DFT results

formula & space group & system & method & remark & result & measured \\
\hline
α-NaFeO2-type HfSrN$_{2}$ & - & - & HSE06@PBE & - & calculated E$_{g}$ 1.22 eV & - \\
(11$\bar{2}$0) 2H-CoAgO$_{2}$ surface & P6$_{3}$/mmc & 5.7 Å film & GGA-PBEsol & - & mean nearest-neighbour distance 1.891 Å; separation of the film's two opposite outermost atomic planes 4.185 Å; minimum atomic pair distance r$_{min}$ 1.812 Å & - \\
Ga2AlSb3 & Imm2 & (010) surface, 19.5 Å film & GGA-PBEsol & - & ionization potential 4.63 eV & - \\
Bi$_{2}$Sb$_{2}$S$_{3}$Te$_{3}$ & - & nanosheet & HSE06@PBE & doubtful & conduction band minimum below the vacuum level 4.48 eV & - \\
(010) orthorhombic ordered PtGe$_{0.5}$Si$_{0.5}$ surface & Pmc2$_{1}$ & 11.9 Å film & r²SCAN & - & density of states within about 0.2 eV of the Fermi energy 0.385 states/eV per atom & - \\
Ag2AlGaTe4 & I-4 & neutral Al vacancy, 32-atom cell & r²SCAN & - & mean outward displacement of first-shell atoms from the defect site -0.155 Å; largest displacement of a host atom 0.205 Å & - \\
(100) tetragonal SnSi$_{2}$Ge$_{3}$ surface & I$\bar{4}$m2 & 4.1 Å film, hydrogen-capped & HSE06@PBE & - & conduction band minimum below the vacuum level 3.00 eV & - \\
(10$\bar{1}$0) C14 Al$_{2}$Hf surface & - & 9.1 Å film & GGA-PBE & - & density of states within about 0.2 eV of the Fermi energy 0.496 states/eV per atom & - \\
SnBiSbTe4 & R3m & sheet, 1 layer & rev-vdW-DF2 & - & heat of formation -0.16 eV per atom & - \\
(010) monoclinic In$_{2}$Sb$_{2}$SeTe$_{5}$ surface & Cm & 6.4 Å film & PET-OMat-S (machine-learned potential) & - & surface energy γ 0.24 J/m² & - \\
trigonal Ge$_{7}$Si$_{5}$ & P3m1 & B$_{Si}$ (site 4 of 5), 1 in 15 & LDA & doubtful: it includes the strain energy of another functional's geometry & substitutional energy 0.80 eV & - \\
trigonal Al$_{2}$CaCGe & P3m1 & neutral V$_{Ge}$, 30-atom cell & LDA & - & density of states within about 0.4 eV of the Fermi energy 0.268 states/eV per atom & - \\
hexagonal BN & P$\bar{6}$m2 & nanosheet, 3 layers & LDA & - & cleaving energy 0.16 J/m² & - \\
trigonal MoSSe & P$\bar{3}$m1 & Cl$_{S}$, 1 in 8 & HSE06 & - & calculated largest E$_{g}$ near the Fermi energy 0.485 eV; calculated HOMO-LUMO gap 0.000 eV; M$_{tot}$ per cell 1 μB; maximum local spin moment 0.345 μB & MoSSe (P3m1): optical gap = 1.78 eV (film, 1 layer, 0 K, photoluminescence of the neutral exciton) \\
PtCo & - & (001) slab, about 9 Å thick ({10-10} on the underlying hexagonal axes), with Rh for the outermost Pt & PW91 & - & calculated E$_{g}$ 0.00 eV & - \\
Ga2Te5 & I4/m & (100) surface, 3.9 Å film & GGA-PBE & - & surface energy γ 0.31 J/m² & - \\
NbP & I41md & (110) surface, 8.2 Å film & LDA & - & mean nearest-neighbour distance 2.448 Å; separation of the film's two opposite outermost atomic planes 7.099 Å; minimum atomic pair distance r$_{min}$ 2.369 Å & - \\
monoclinic SnGeSiN$_{4}$ & Pm & Bi$_{Sn}$ (site 1 of 2), 1 in 4 & GGA-PBEsol & - & substitutional energy 2.97 eV & - \\
RuIr & P-6m2 & (11-20) surface, 9.5 Å film & GGA-PBEsol & - & density of states within about 0.2 eV of the Fermi energy 1.372 states/eV per atom & - \\
Pb3Se2Te & I4/mmm & (110) surface, 9.3 Å film & PBE0@PBE & - & ionization potential 4.95 eV & - \\
(11$\bar{2}$0) trigonal ordered In$_{0.5}$Ga$_{0.5}$P surface & P3m1 & 8.0 Å film & HSE06 & - & calculated E$_{g}$ 2.41 eV & bulk In0.5Ga0.5P (alloy): band gap = 1.99 eV (13 K, direct) \\
wurtzite CuCl & P6$_{3}$mc & - & LDA & - & volume per atom 18.0 Å³ per atom & volume = 21.25 Å³/atom (diffraction) \\
(100) t-HfO$_{2}$ surface & - & 3.6 Å film & GGA-PBE & - & mean nearest-neighbour distance 1.997 Å; separation of the film's two opposite outermost atomic planes 1.890 Å; minimum atomic pair distance r$_{min}$ 1.997 Å & - \\
CdHf & - & (110) slab, about 9 Å thick ({100} on the underlying cubic axes) & GGA-PBEsol & - & density of states within about 0.2 eV of the Fermi energy 0.791 states/eV per atom & - \\